r2SCANh predicts that zincblende GeSi has a calculated bandgap of 1.18 eV. Measurements on Si0.5Ge0.5 (alloy, amorphous) find an optical gap of 1.43 eV (film, hydrogenated a-Si,Ge:H, about 50 at.% Ge, magnetron sputtered, Tauc plot).
HSE06 predicts that MgZr₄O₉ (C2/m) has a calculated bandgap of 5.31 eV.
r²SCAN gives MgPd2Sn2 (P-3m1) a calculated bandgap of 0.00 eV.
HSE06 predicts that CaZnSi3O8 (P-1) has a calculated bandgap of 6.08 eV.
r²SCAN predicts that B20 rhodium germanide has a calculated bandgap of 0.00 eV. Measurements on it find a band gap of 0 eV (metallic, no gap).
HSE06 gives barium metavanadate (Pbcn) a calculated bandgap of 3.47 eV.
r²SCAN gives Na2HgF6 (Pnnm) a calculated bandgap of 1.10 eV.
HSE06 predicts that Li₂ZnF₄ (Imma) has a calculated bandgap of 7.52 eV.
HSE06 gives Ho₂PoS₂ (Immm) (remark: 4f levels left out) a calculated bandgap of 2.29 eV.
r²SCAN gives platinum silicide (P2₁2₁2₁) a calculated bandgap of 0.00 eV. In the lab, PtSi (B31, Pnma) shows a band gap of 0 eV (a metal, no gap).
HSE06 gives Y₃GaS₂ (C2/m) a calculated bandgap of 0.00 eV.
r2SCAN+rVV10 predicts that NaPdPS₄ (I4/mcm) has a calculated bandgap of 1.28 eV.
HSE06 gives LaSeI (Pmmn) a calculated bandgap of 3.46 eV.
GW (G₀W₀@HSE06) gives RuP₃ (P1̄) (start: HSE06) a calculated bandgap of 1.75 eV.
HSE06 predicts that HoAlO3 (Pm-3m) (remark: 4f levels left out) has a calculated bandgap of 4.48 eV.
HSE06+D3 gives ZnAlSbSe (R3m) a calculated bandgap of 1.02 eV.
r²SCAN gives BaSr2(PO4)2 (R-3m) a calculated bandgap of 6.39 eV.
HSE06 predicts that Ga₅As₃Te₃ (Cm) has a calculated bandgap of 0.31 eV.
HSE06 gives Mg₅SeS₄ (I4/mmm) a calculated bandgap of 3.53 eV.
GW (G₀W₀@r2SCAN) gives HfH2Te (R3m) (start: r²SCAN) a calculated bandgap of 0.97 eV.
r²SCAN gives spinel CdFe2O4 (Fd-3m) a calculated bandgap of 1.47 eV. Experiment gives it a band gap of 2.3 eV (n-type electrode).
DD-r2SCANH with spin-orbit coupling gives CsNaAg₂Te₂ (P3̄m1) a calculated bandgap of 1.65 eV.
r²SCAN gives Pd₂Cu₅Ga (P4/mmm) a calculated bandgap of 0.00 eV.
r²SCAN gives Rh₅B₂ (C2/c) a calculated bandgap of 0.00 eV.
r2SCAN+rVV10 gives β-Sr₂GeN₂ a calculated bandgap of 0.00 eV.
r2SCAN+U predicts that gadolinium titanium tantalate (P312) has a calculated bandgap of 3.93 eV.
HSE06 predicts that Mg₂ZnO₃ (Immm) has a calculated bandgap of 4.78 eV.
HSE06+D3 gives Ag2CdSiTe3S (Cm) a calculated bandgap of 1.30 eV.
HSE06 gives CaRuO₄ (P1̄) a calculated bandgap of 2.28 eV.
DD-r2SCANH with spin-orbit coupling predicts that Ag₂HgSiTeS₃ (Cm) has a calculated bandgap of 1.24 eV.
r2SCAN+U+rVV10 predicts that Ti₃GeO₈ (Cmmm) has a calculated bandgap of 2.13 eV.
HSE06 gives Bi2WO6 (Pca21) a calculated bandgap of 3.37 eV.